{"compound": "LaAcCl4F2", "space_group": "P-6m2", "method": "r2SCAN+rVV10", "frequency of the highest optical mode at q = 0 neglecting LO–TO splitting [1/cm]": 353, "frequency of the most intense Raman mode in the 120–400 cm⁻¹ range [1/cm]": 222, "scattering efficiency S of the strongest band at Raman shifts from 120 to 400 cm⁻¹ [10⁻⁹ per cm and steradian]": 97.0, "Raman efficiency summed over all non-longitudinal modes between 120 and 400 cm⁻¹ [10⁻⁹ per cm and steradian]": 173.0, "peak area of the strongest Raman mode in the 120–400 cm⁻¹ region normalized to the area of the entire spectrum [%]": 56}
{"compound": "K2Zn2AlAs3", "space_group": "P63mc", "method": "r2SCAN", "frequency of the highest optical mode at q = 0 neglecting LO–TO splitting [1/cm]": 356}
{"compound": "Sn2OF2", "space_group": "C2/m", "method": "r2SCAN+rVV10", "frequency of the highest optical mode at q = 0 neglecting LO–TO splitting [1/cm]": 638, "frequency of the most intense Raman mode in the 120–400 cm⁻¹ range [1/cm]": 208, "scattering efficiency S of the strongest band at Raman shifts from 120 to 400 cm⁻¹ [10⁻⁹ per cm and steradian]": 490.9, "Raman efficiency summed over all non-longitudinal modes between 120 and 400 cm⁻¹ [10⁻⁹ per cm and steradian]": 1324.3, "peak area of the strongest Raman mode in the 120–400 cm⁻¹ region normalized to the area of the entire spectrum [%]": 22}
{"compound": "KF3", "space_group": "R-3m", "method": "r2SCAN", "frequency of the highest optical mode at q = 0 neglecting LO–TO splitting [1/cm]": 476, "frequency of the most intense Raman mode in the 120–400 cm⁻¹ range [1/cm]": 188, "scattering efficiency S of the strongest band at Raman shifts from 120 to 400 cm⁻¹ [10⁻⁹ per cm and steradian]": 401.5, "Raman efficiency summed over all non-longitudinal modes between 120 and 400 cm⁻¹ [10⁻⁹ per cm and steradian]": 401.5, "peak area of the strongest Raman mode in the 120–400 cm⁻¹ region normalized to the area of the entire spectrum [%]": 47}
{"compound": "MgGa2Br8", "space_group": "C2/m", "method": "r2SCAN+rVV10", "frequency of the highest optical mode at q = 0 neglecting LO–TO splitting [1/cm]": 309, "position of the strongest Raman peak [1/cm]": 205, "dS/dΩ of the strongest Raman line with ω > 50 cm⁻¹ [10⁻⁹ per cm and steradian]": 361.0, "total Raman scattering efficiency above 50 cm⁻¹ (excluding LO modes) [10⁻⁹ per cm and steradian]": 848.1, "area fraction of the most intense Raman band among all bands above 50 cm⁻¹ (excluding longitudinal modes) [%]": 43}
{"compound": "KAs2O3I", "space_group": "R3m", "method": "r2SCAN+rVV10", "frequency of the highest optical mode at q = 0 neglecting LO–TO splitting [1/cm]": 772, "scattering efficiency S of the strongest band at Raman shifts from 120 to 400 cm⁻¹ [10⁻⁹ per cm and steradian]": 112.7, "Raman efficiency summed over all non-longitudinal modes between 120 and 400 cm⁻¹ [10⁻⁹ per cm and steradian]": 205.0, "peak area of the strongest Raman mode in the 120–400 cm⁻¹ region normalized to the area of the entire spectrum [%]": 10}
{"compound": "KNaB2O4", "space_group": "R32", "method": "r2SCAN", "frequency of the highest optical mode at q = 0 neglecting LO–TO splitting [1/cm]": 1585}
{"compound": "L-SbOF", "space_group": "Pnma", "method": "r2SCAN+rVV10", "frequency of the highest optical mode at q = 0 neglecting LO–TO splitting [1/cm]": 640, "frequency of the most intense Raman mode in the 120–400 cm⁻¹ range [1/cm]": 229, "scattering efficiency S of the strongest band at Raman shifts from 120 to 400 cm⁻¹ [10⁻⁹ per cm and steradian]": 159.4, "Raman efficiency summed over all non-longitudinal modes between 120 and 400 cm⁻¹ [10⁻⁹ per cm and steradian]": 531.8, "peak area of the strongest Raman mode in the 120–400 cm⁻¹ region normalized to the area of the entire spectrum [%]": 15}
{"compound": "Li2LaP2", "space_group": "I4/mmm", "method": "r2SCAN", "frequency of the highest optical mode at q = 0 neglecting LO–TO splitting [1/cm]": 425, "lowest optical phonon frequency [1/cm]": 141, "RMS phonon frequency [1/cm]": 272}
{"compound": "MoAl5", "space_group": "R-3c", "method": "r2SCAN", "frequency of the highest optical mode at q = 0 neglecting LO–TO splitting [1/cm]": 415, "lowest optical phonon frequency [1/cm]": 157, "RMS phonon frequency [1/cm]": 271}
{"compound": "MgGe2O4", "space_group": "P2/m", "method": "r2SCAN", "frequency of the highest optical mode at q = 0 neglecting LO–TO splitting [1/cm]": 873, "scattering efficiency S of the strongest band at Raman shifts from 120 to 400 cm⁻¹ [10⁻⁹ per cm and steradian]": 207.8, "Raman efficiency summed over all non-longitudinal modes between 120 and 400 cm⁻¹ [10⁻⁹ per cm and steradian]": 480.4, "peak area of the strongest Raman mode in the 120–400 cm⁻¹ region normalized to the area of the entire spectrum [%]": 24}
{"compound": "LiYbAs", "space_group": "Pnma", "method": "r2SCAN", "frequency of the highest optical mode at q = 0 neglecting LO–TO splitting [1/cm]": 384, "lowest optical phonon frequency [1/cm]": 56, "RMS phonon frequency [1/cm]": 222}
{"compound": "I2O5", "space_group": "C2", "method": "r2SCAN", "frequency of the highest optical mode at q = 0 neglecting LO–TO splitting [1/cm]": 828, "frequency of the most intense Raman mode in the 120–400 cm⁻¹ range [1/cm]": 175, "scattering efficiency S of the strongest band at Raman shifts from 120 to 400 cm⁻¹ [10⁻⁹ per cm and steradian]": 215.5, "Raman efficiency summed over all non-longitudinal modes between 120 and 400 cm⁻¹ [10⁻⁹ per cm and steradian]": 1059.2, "peak area of the strongest Raman mode in the 120–400 cm⁻¹ region normalized to the area of the entire spectrum [%]": 5, "expt.": "I2O5 (P21/c): highest zone-centre phonon 834 cm⁻¹ (Raman spectroscopy)"}
{"compound": "SnClF", "space_group": "Pnma", "method": "r2SCAN+rVV10", "frequency of the highest optical mode at q = 0 neglecting LO–TO splitting [1/cm]": 341}
{"compound": "KLiTe", "space_group": "P4/nmm", "method": "r2SCAN", "frequency of the highest optical mode at q = 0 neglecting LO–TO splitting [1/cm]": 332, "position of the strongest Raman peak [1/cm]": 112, "dS/dΩ of the strongest Raman line with ω > 50 cm⁻¹ [10⁻⁹ per cm and steradian]": 71.0, "total Raman scattering efficiency above 50 cm⁻¹ (excluding LO modes) [10⁻⁹ per cm and steradian]": 137.4, "area fraction of the most intense Raman band among all bands above 50 cm⁻¹ (excluding longitudinal modes) [%]": 52}
{"compound": "Li2CoScO4", "space_group": "R-3m", "method": "r2SCAN+rVV10", "frequency of the highest optical mode at q = 0 neglecting LO–TO splitting [1/cm]": 668, "strongest IR peak wavenumber [1/cm]": 375, "strength of the most intense infrared absorption line normalised to the summed strength of all lines [%]": 45, "band strength A of the most intense infrared absorption [km/mol per formula unit]": 2675, "total integrated infrared absorption intensity per unit volume [km/mol per Å³]": 82.60}